Q: What does PBE+D3 give for iridarsenite (IrAs2)?
A: The calculated E_gap is 0.86 eV.
Measurements on it find an optical gap of 1.0 eV (300 K, direct, approximate).

Q: What does HSEsol give for spinel MnFe2O4?
A: The static dielectric constant ε_0 is 17.6.
In experiments on MnFe2O4 (Fd-3m), the static permittivity is 9.3 (polycrystal, 298 K).

Task: estimate the HSEsol result for antifluorite Na2S (space group Fm-3m).
Answer: K_0 31 GPa
Experiment gives it a bulk modulus of 49.4 GPa (antifluorite).

Q: What does AM05 give for Ru3Sn7 (space group Im-3m)?
A: The ΔH_f is -0.24 eV per atom.

Task: estimate the DFT (PBEsol) result for perovskite KZnF3 (space group Pm-3m).
Answer: C33 136 GPa, C44 33.3 GPa and C66 33.3 GPa
In the lab, KZnF3 (Pm-3m) shows a C44 of 38.1 GPa.

Task: estimate the r2SCAN+D3 result for CaMn2O4 (space group Pbcm).
Answer: cell volume per atom 10.7 Å3/atom
In experiments on it, the volume is 10.89 Å³/atom (293 K, diffraction).

Q: What does r2SCANh give for paramelaconite (Cu4O3)?
A: The cell volume per atom is 11.8 Å3/atom.
Experiment gives Cu4O3 (I41/amd) a volume of 12.09 Å³/atom (diffraction).

Q: What does r2SCAN+D3 give for CeSn3 (space group Pm-3m)?
A: The cell volume per atom is 25.8 Å3/atom.
Experiment gives it a volume of 26.14 Å³/atom (diffraction).

Q: What does B3LYP give for ZnWO4 (space group P2/c)?
A: The frequency of the highest optical mode at Γ with LO–TO splitting is 904 cm-1.

Q: What does HSEsol give for tetragonal BaC2 (space group I4/mmm)?
A: The calculated E_gap is 2.65 eV.

Task: estimate the B3LYP result for ZrS3 (space group P21/m) (remark: it relaxed far from the starting structure).
Answer: calculated E_gap 2.54 eV
In the lab, ZrS3 (P21/m) shows an optical gap of 2.0 eV (rounded literature value).

Task: estimate the DFT (PBE) result for Ba2CuTeO6 (space group C2/m) (remark: it relaxed far from the starting structure).
Answer: cell volume per atom 15.2 Å3/atom
In the lab, Ba2CuTeO6 (I4/m) shows a volume of 13.50 Å³/atom (diffraction).

Q: What does revPBE give for rhombohedral Bi (space group R-3m)?
A: The C33 is 19.3 GPa, the C44 is 6.7 GPa and the C66 is 19.5 GPa.
Experiment gives Bi (R-3m) a C33 of 38.1 GPa (single crystal, 301 K, adiabatic), a C44 of 11.23 GPa (single crystal, 295 K) and a C66 of 19.4 GPa (single crystal, 301 K).

Q: What does HSE06+D3 give for monoclinic CrCl3 (remark: D3 may have made this false)?
A: The spin moment per Cr atom is 2.74 Bohr magnetons.
Experiment gives CrCl3 (R-3) an ordered moment of 2.86 μB (single crystal, for Cr, 5.5 K, single-crystal neutron diffraction).

Task: estimate the DD-r2SCANH with spin-orbit coupling result for TlSe-type TlInSe2 (based on the r²SCAN-rVV10 crystal structure).
Answer: calculated minimum vertical gap between the valence and conduction bands 1.21 eV
In experiments on it, the smallest direct gap is 1.36 eV (TlSe type, single crystal, forbidden direct transition fit, optical absorption).

Task: estimate the G₀W₀@HSE06 result for BeTe (space group F-43m) (on the r2SCAN structure).
Answer: calculated minimum vertical gap between the valence and conduction bands 5.20 eV
In the lab, it shows a smallest direct gap of 4.1 eV (298 K).

Q: What does DFT (PBEsol) give for CsCl-type CsBr (space group Pm-3m)?
A: The frequency of the highest optical mode at Γ with LO–TO splitting is 109 cm-1 and the ω_LO(q → 0) is 109 cm-1.
Measurements on it find a zone-centre LO phonon of 116 cm⁻¹.

Q: What does r2SCAN+D3 give for A15 V3Ir (space group Pm-3n)?
A: The ΔH_f is -0.56 eV per atom.

Task: estimate the r2SCAN0 result for skutterudite LaRu4Sb12.
Answer: cell volume per atom 23.2 Å3/atom

Task: estimate the DFT (PBEsol) result for AlB2-type CrB2 (remark: in its own antiferromagnetic order).
Answer: magnetic moment 0.00 μB/atom

Q: What does DFT (r2SCAN) give for BaSO4 (space group Pnma) (remark: of the electrons alone, at long wavelengths)?
A: The n_max − n_min is 0.0149.
In the lab, it shows a size of the birefringence of 0.012 (barytes, at 589 nm, gamma minus alpha).

Task: estimate the BEEF-vdW result for spinel CdCr2Se4 (space group Fd-3m).
Answer: calculated E_gap 0.53 eV
Measurements on it find an optical gap of 1.3 eV (spinel, 298 K).

Task: estimate the hybrid DFT (HSE06) result for SmBiW2O9 (space group Pnma) (remark: 4f levels left out).
Answer: calculated minimum vertical gap between the valence and conduction bands 4.49 eV

Q: What does DFT (PBE) give for Si-wadeite (K2Si4O9)?
A: The length of lattice vector a is 6.702 Å and the lattice parameter c is 9.631 Å.
Experimentally, it has a = 6.612, c = 9.51 Å (diffraction).